First-principles data

According to PET-MAD, harmonic, on a structure that the potential relaxed and DFT didn't, Br8GeSb in P-1 has a MLIP-predicted lowest ω_opt(Γ) (< 0 if imaginary) of 14 cm^-1, a highest zone-centre mode wavenumber from an ML force field neglecting LO/TO splitting of 323 cm^-1, a lowest cell-doubling zone-boundary phonon frequency (MLIP, imaginary modes shown as negative) of 8 cm^-1, a MLIP minimum phonon frequency ω_min (negative if imaginary, otherwise 0) of 0 cm^-1, a highest phonon frequency from a machine-learned interatomic potential of 326 cm^-1 and an average vibrational frequency calculated with a machine-learned force field of 110 cm^-1.

According to PET-OMat, harmonic, on a structure that the potential relaxed and DFT didn't, SiTi8 in P-3m1 has a MLIP-predicted lowest ω_opt(Γ) (< 0 if imaginary) of 17 cm^-1, a highest zone-centre mode wavenumber from an ML force field neglecting LO/TO splitting of 363 cm^-1, a lowest cell-doubling zone-boundary phonon frequency (MLIP, imaginary modes shown as negative) of 8 cm^-1, a MLIP minimum phonon frequency ω_min (negative if imaginary, otherwise 0) of 0 cm^-1, a highest phonon frequency from a machine-learned interatomic potential of 363 cm^-1 and an average vibrational frequency calculated with a machine-learned force field of 196 cm^-1.

According to PET-MAD, harmonic, on a structure that the potential relaxed and DFT didn't, Au2Sc2SnS4 in Cm has a MLIP-predicted lowest ω_opt(Γ) (< 0 if imaginary) of 7 cm^-1, a highest zone-centre mode wavenumber from an ML force field neglecting LO/TO splitting of 369 cm^-1, a lowest cell-doubling zone-boundary phonon frequency (MLIP, imaginary modes shown as negative) of 4 cm^-1, a MLIP minimum phonon frequency ω_min (negative if imaginary, otherwise 0) of 0 cm^-1, a highest phonon frequency from a machine-learned interatomic potential of 369 cm^-1 and an average vibrational frequency calculated with a machine-learned force field of 170 cm^-1.

At the PET-OMat, harmonic, on a structure that the potential relaxed and DFT didn't level, Nd2O10Tb4 in P2/m shows a MLIP-predicted lowest ω_opt(Γ) (< 0 if imaginary) of 39 cm^-1, a highest zone-centre mode wavenumber from an ML force field neglecting LO/TO splitting of 832 cm^-1, a lowest cell-doubling zone-boundary phonon frequency (MLIP, imaginary modes shown as negative) of 6 cm^-1, a MLIP minimum phonon frequency ω_min (negative if imaginary, otherwise 0) of 0 cm^-1, a highest phonon frequency from a machine-learned interatomic potential of 833 cm^-1 and an average vibrational frequency calculated with a machine-learned force field of 290 cm^-1.

At the PET-OMat, harmonic, on a structure that the potential relaxed and DFT didn't level, CuF8Ta in P-1 shows a MLIP-predicted lowest ω_opt(Γ) (< 0 if imaginary) of 40 cm^-1, a highest zone-centre mode wavenumber from an ML force field neglecting LO/TO splitting of 720 cm^-1, a lowest cell-doubling zone-boundary phonon frequency (MLIP, imaginary modes shown as negative) of 13 cm^-1 and a highest phonon frequency from a machine-learned interatomic potential of 720 cm^-1.

At the PET-MAD, harmonic, on a structure that the potential relaxed and DFT didn't level, In7Si2 in P-3m1 shows a MLIP-predicted lowest ω_opt(Γ) (< 0 if imaginary) of 3 cm^-1, a highest zone-centre mode wavenumber from an ML force field neglecting LO/TO splitting of 524 cm^-1, a lowest cell-doubling zone-boundary phonon frequency (MLIP, imaginary modes shown as negative) of -31 cm^-1, a MLIP minimum phonon frequency ω_min (negative if imaginary, otherwise 0) of -31 cm^-1 and a highest phonon frequency from a machine-learned interatomic potential of 524 cm^-1.

At the PET-OMat, harmonic, on a structure that the potential relaxed and DFT didn't level, FMn2N in Cmmm shows a MLIP-predicted lowest ω_opt(Γ) (< 0 if imaginary) of 11 cm^-1, a highest zone-centre mode wavenumber from an ML force field neglecting LO/TO splitting of 580 cm^-1, a lowest cell-doubling zone-boundary phonon frequency (MLIP, imaginary modes shown as negative) of 4 cm^-1, a MLIP minimum phonon frequency ω_min (negative if imaginary, otherwise 0) of 0 cm^-1, a highest phonon frequency from a machine-learned interatomic potential of 580 cm^-1 and an average vibrational frequency calculated with a machine-learned force field of 273 cm^-1.

At the PET-MAD, harmonic, on a structure that the potential relaxed and DFT didn't level, LaAu3Zn5 in Pnma shows a MLIP-predicted lowest ω_opt(Γ) (< 0 if imaginary) of 23 cm^-1, a highest zone-centre mode wavenumber from an ML force field neglecting LO/TO splitting of 180 cm^-1, a lowest cell-doubling zone-boundary phonon frequency (MLIP, imaginary modes shown as negative) of 15 cm^-1, a MLIP minimum phonon frequency ω_min (negative if imaginary, otherwise 0) of 0 cm^-1, a highest phonon frequency from a machine-learned interatomic potential of 184 cm^-1 and an average vibrational frequency calculated with a machine-learned force field of 107 cm^-1.

According to PET-MAD, harmonic, on a structure that the potential relaxed and DFT didn't, Al5AuSi4 in Pmm2 has a MLIP-predicted lowest ω_opt(Γ) (< 0 if imaginary) of 13 cm^-1, a highest zone-centre mode wavenumber from an ML force field neglecting LO/TO splitting of 491 cm^-1, a lowest cell-doubling zone-boundary phonon frequency (MLIP, imaginary modes shown as negative) of 5 cm^-1, a MLIP minimum phonon frequency ω_min (negative if imaginary, otherwise 0) of 0 cm^-1, a highest phonon frequency from a machine-learned interatomic potential of 491 cm^-1 and an average vibrational frequency calculated with a machine-learned force field of 255 cm^-1.

At the a learned potential, harmonic, on a structure that the potential relaxed and DFT didn't level, tellurium(IV) oxide in I-42d shows a MLIP-predicted lowest ω_opt(Γ) (< 0 if imaginary) of -53 cm^-1, a highest zone-centre mode wavenumber from an ML force field neglecting LO/TO splitting of 740 cm^-1, a lowest cell-doubling zone-boundary phonon frequency (MLIP, imaginary modes shown as negative) of -72 cm^-1, a MLIP minimum phonon frequency ω_min (negative if imaginary, otherwise 0) of -72 cm^-1 and a highest phonon frequency from a machine-learned interatomic potential of 799 cm^-1. In the lab, TeO2 (P41212) shows a highest zone-centre phonon of 786 cm⁻¹ (at 85 K, by Raman scattering, on a single crystal).

At the PET-OMat, harmonic, on a structure that the potential relaxed and DFT didn't level, Au2CoTe5 in P2/m shows a MLIP-predicted lowest ω_opt(Γ) (< 0 if imaginary) of 14 cm^-1, a highest zone-centre mode wavenumber from an ML force field neglecting LO/TO splitting of 221 cm^-1, a lowest cell-doubling zone-boundary phonon frequency (MLIP, imaginary modes shown as negative) of -15 cm^-1, a MLIP minimum phonon frequency ω_min (negative if imaginary, otherwise 0) of -15 cm^-1 and a highest phonon frequency from a machine-learned interatomic potential of 225 cm^-1.

According to PET-MAD, harmonic, on a structure that the potential relaxed and DFT didn't, Ag5AlS4 in I-4 has a MLIP-predicted lowest ω_opt(Γ) (< 0 if imaginary) of 51 cm^-1, a highest zone-centre mode wavenumber from an ML force field neglecting LO/TO splitting of 426 cm^-1, a lowest cell-doubling zone-boundary phonon frequency (MLIP, imaginary modes shown as negative) of 25 cm^-1, a MLIP minimum phonon frequency ω_min (negative if imaginary, otherwise 0) of 0 cm^-1, a highest phonon frequency from a machine-learned interatomic potential of 443 cm^-1 and an average vibrational frequency calculated with a machine-learned force field of 165 cm^-1.

According to PET-MAD, harmonic, on a structure that the potential relaxed and DFT didn't, TiGa2Sn2 in Immm has a MLIP-predicted lowest ω_opt(Γ) (< 0 if imaginary) of 6 cm^-1, a highest zone-centre mode wavenumber from an ML force field neglecting LO/TO splitting of 270 cm^-1, a lowest cell-doubling zone-boundary phonon frequency (MLIP, imaginary modes shown as negative) of 3 cm^-1, a MLIP minimum phonon frequency ω_min (negative if imaginary, otherwise 0) of 0 cm^-1, a highest phonon frequency from a machine-learned interatomic potential of 274 cm^-1 and an average vibrational frequency calculated with a machine-learned force field of 137 cm^-1.

At the PET-MAD, harmonic, on a structure that the potential relaxed and DFT didn't level, Si5Y in P2/m shows a MLIP-predicted lowest ω_opt(Γ) (< 0 if imaginary) of 25 cm^-1, a highest zone-centre mode wavenumber from an ML force field neglecting LO/TO splitting of 517 cm^-1, a lowest cell-doubling zone-boundary phonon frequency (MLIP, imaginary modes shown as negative) of 11 cm^-1, a MLIP minimum phonon frequency ω_min (negative if imaginary, otherwise 0) of 0 cm^-1, a highest phonon frequency from a machine-learned interatomic potential of 534 cm^-1 and an average vibrational frequency calculated with a machine-learned force field of 281 cm^-1.

At the PET-MAD, harmonic, on a structure that the potential relaxed and DFT didn't level, SrSc3As3 in R-3c shows a MLIP-predicted lowest ω_opt(Γ) (< 0 if imaginary) of -43 cm^-1, a highest zone-centre mode wavenumber from an ML force field neglecting LO/TO splitting of 251 cm^-1, a lowest cell-doubling zone-boundary phonon frequency (MLIP, imaginary modes shown as negative) of 46 cm^-1, a MLIP minimum phonon frequency ω_min (negative if imaginary, otherwise 0) of -43 cm^-1 and a highest phonon frequency from a machine-learned interatomic potential of 259 cm^-1.

According to PET-OMat, harmonic, on a structure that the potential relaxed and DFT didn't, Ca4O3 in P4/mmm has a MLIP-predicted lowest ω_opt(Γ) (< 0 if imaginary) of 11 cm^-1, a highest zone-centre mode wavenumber from an ML force field neglecting LO/TO splitting of 513 cm^-1, a lowest cell-doubling zone-boundary phonon frequency (MLIP, imaginary modes shown as negative) of -24 cm^-1, a MLIP minimum phonon frequency ω_min (negative if imaginary, otherwise 0) of -24 cm^-1 and a highest phonon frequency from a machine-learned interatomic potential of 513 cm^-1.

According to PET-MAD, harmonic, on a structure that the potential relaxed and DFT didn't, Ti2Au5As2 in P21/m has a MLIP-predicted lowest ω_opt(Γ) (< 0 if imaginary) of 10 cm^-1, a highest zone-centre mode wavenumber from an ML force field neglecting LO/TO splitting of 298 cm^-1, a lowest cell-doubling zone-boundary phonon frequency (MLIP, imaginary modes shown as negative) of 5 cm^-1, a MLIP minimum phonon frequency ω_min (negative if imaginary, otherwise 0) of 0 cm^-1, a highest phonon frequency from a machine-learned interatomic potential of 299 cm^-1 and an average vibrational frequency calculated with a machine-learned force field of 130 cm^-1.

According to PET-OMat, harmonic, on a structure that the potential relaxed and DFT didn't, La3NiO4 in P-3m1 has a MLIP-predicted lowest ω_opt(Γ) (< 0 if imaginary) of 10 cm^-1, a highest zone-centre mode wavenumber from an ML force field neglecting LO/TO splitting of 536 cm^-1, a lowest cell-doubling zone-boundary phonon frequency (MLIP, imaginary modes shown as negative) of 5 cm^-1 and a highest phonon frequency from a machine-learned interatomic potential of 536 cm^-1.

According to PET-MAD, harmonic, on a structure that the potential relaxed and DFT didn't, BaZnTi2N4 in P213 has a MLIP-predicted lowest ω_opt(Γ) (< 0 if imaginary) of 86 cm^-1, a highest zone-centre mode wavenumber from an ML force field neglecting LO/TO splitting of 913 cm^-1, a lowest cell-doubling zone-boundary phonon frequency (MLIP, imaginary modes shown as negative) of 64 cm^-1, a MLIP minimum phonon frequency ω_min (negative if imaginary, otherwise 0) of 0 cm^-1, a highest phonon frequency from a machine-learned interatomic potential of 939 cm^-1 and an average vibrational frequency calculated with a machine-learned force field of 352 cm^-1.

According to PET-MAD, harmonic, on a structure that the potential relaxed and DFT didn't, Cu3Si3Ti in Cmcm has a MLIP-predicted lowest ω_opt(Γ) (< 0 if imaginary) of 6 cm^-1, a highest zone-centre mode wavenumber from an ML force field neglecting LO/TO splitting of 360 cm^-1, a lowest cell-doubling zone-boundary phonon frequency (MLIP, imaginary modes shown as negative) of -40 cm^-1, a MLIP minimum phonon frequency ω_min (negative if imaginary, otherwise 0) of -40 cm^-1 and a highest phonon frequency from a machine-learned interatomic potential of 375 cm^-1.

According to PET-MAD, harmonic, on a structure that the potential relaxed and DFT didn't, NiO6SnZr in P321 has a MLIP-predicted lowest ω_opt(Γ) (< 0 if imaginary) of 111 cm^-1, a highest zone-centre mode wavenumber from an ML force field neglecting LO/TO splitting of 746 cm^-1, a lowest cell-doubling zone-boundary phonon frequency (MLIP, imaginary modes shown as negative) of 76 cm^-1, a MLIP minimum phonon frequency ω_min (negative if imaginary, otherwise 0) of 0 cm^-1, a highest phonon frequency from a machine-learned interatomic potential of 756 cm^-1 and an average vibrational frequency calculated with a machine-learned force field of 392 cm^-1.

At the PET-MAD, harmonic, on a structure that the potential relaxed and DFT didn't level, Ca2La2O5 in P-3 shows a MLIP-predicted lowest ω_opt(Γ) (< 0 if imaginary) of 20 cm^-1, a highest zone-centre mode wavenumber from an ML force field neglecting LO/TO splitting of 565 cm^-1, a lowest cell-doubling zone-boundary phonon frequency (MLIP, imaginary modes shown as negative) of 12 cm^-1, a MLIP minimum phonon frequency ω_min (negative if imaginary, otherwise 0) of 0 cm^-1, a highest phonon frequency from a machine-learned interatomic potential of 568 cm^-1 and an average vibrational frequency calculated with a machine-learned force field of 263 cm^-1.

At the PET-MAD, harmonic, on a structure that the potential relaxed and DFT didn't level, In2PtSe5 in I-4m2 shows a MLIP-predicted lowest ω_opt(Γ) (< 0 if imaginary) of 21 cm^-1, a highest zone-centre mode wavenumber from an ML force field neglecting LO/TO splitting of 237 cm^-1, a lowest cell-doubling zone-boundary phonon frequency (MLIP, imaginary modes shown as negative) of 12 cm^-1, a MLIP minimum phonon frequency ω_min (negative if imaginary, otherwise 0) of 0 cm^-1, a highest phonon frequency from a machine-learned interatomic potential of 241 cm^-1 and an average vibrational frequency calculated with a machine-learned force field of 139 cm^-1.

At the PET-OMat, harmonic, on a structure that the potential relaxed and DFT didn't level, HoSnTi3 in Pmma shows a MLIP-predicted lowest ω_opt(Γ) (< 0 if imaginary) of 18 cm^-1, a highest zone-centre mode wavenumber from an ML force field neglecting LO/TO splitting of 270 cm^-1, a lowest cell-doubling zone-boundary phonon frequency (MLIP, imaginary modes shown as negative) of 9 cm^-1, a MLIP minimum phonon frequency ω_min (negative if imaginary, otherwise 0) of 0 cm^-1, a highest phonon frequency from a machine-learned interatomic potential of 270 cm^-1 and an average vibrational frequency calculated with a machine-learned force field of 152 cm^-1.